DFT results

At the HSE06 level, Cs2ScV3F12 (space group R-3m) shows a computed bandgap of 0.00 eV.

According to r2SCAN, orthorhombic scandium arsenate (space group Cmcm) has a m*h,a of 1.2 m₀, a hole mass along the b-axis of 4.4 m₀ and a hole mass parallel to the c-axis of 9.8 m₀.

According to r2SCAN, rhombohedral Sn2Ag2LaCa2 (space group R-3m) has an ε2^inter(3 eV) of 9.7 and an ε2^inter(5 eV) of 6.2.

According to r2SCAN+rVV10, KNH2 (space group P21/m) has a V/N of 12.7 Å³ per atom. Experimentally, it has a volume of 13.86 Å³/atom (diffraction).

At the r2SCAN level, trigonal KNa3Se2O6 (space group P-3) shows an ab-plane effective electron mass of 1.2 m₀ and an electron effective mass me* along the c direction of 1.5 m₀.

At the r2SCAN level, tetragonal Ni4TiY2Ge3 (space group P-4m2) shows a Ge 4s PDOS per atom integrated over occupied states of 1.4, a mean energy of the filled germanium 4s states measured from the Fermi level of -9.31 eV, a Ge 4p PDOS per atom integrated over occupied states of 3.3 and a mean energy of the filled germanium 4p states measured from the Fermi level of -3.38 eV.

At the r2SCAN+U level, triclinic CuSr2BaF8 (space group P-1) shows a net magnetization of 0.08 Bohr magnetons per atom.

According to r2SCAN, CrNiRh2 (space group I4/mmm) has a V/N of 12.8 Å³ per atom.